DFT results

Within r2SCAN+rVV10, Cs6AlSb3 (space group No. 11) is found to have a density of 4.54 g/cm³, an energy above competing phases of -51 meV/atom and a cohesive energy of 2.32 eV/atom. Within G₀W₀@HSE06, iron(II) oxide (space group No. 71) (start: HSE06) is found to have a band gap by G0W0 from HSE06 of 2.07 eV, a least direct gap within one spin by G0W0 from HSE06 of 2.63 eV, a splitting of the conduction edge between the spins by G0W0 from HSE06 of 0.00 eV and a splitting of the valence edge between the spins by G0W0 from HSE06 of 0.00 eV. Within DFT (PBE), Ta2IrB2 (space group Pnnm) (no spin) is found to have a density of 15.90 g/cm³, a cohesive energy of 7.94 eV/atom and a states at Fermi level of 0.41 per eV per atom. Within HSEsol, Cs2RbI3 (space group Immm) is found to have a calculated least direct gap of 4.83 eV, a calculated band gap with spin-orbit coupling of 4.48 eV, a density of 3.77 g/cm³ and an energy above competing phases of 3 meV/atom. Within DD-r2SCANH with spin-orbit coupling, strontium zinc oxide (space group No. 62) is found to have a calculated band gap of 5.02 eV. In the lab, SrZnO2 (Pnma) shows a band gap of 3.95 eV (nanostructure, optical absorption edge). Within r2SCAN+U, V7O12 (space group No. 2) is found to have a density of 4.77 g/cm³. CaMoO3 (space group No. 167) was studied in r2SCAN meta-GGA, where its volume equals 11.9 Å³ per atom. In experiments on CaMoO3 (Pnma), the volume is 11.84 Å³/atom (diffraction). NaLiAl2Te4 (space group No. 82) was studied in HSEsol, where its net moment equals 0.00 μB per atom.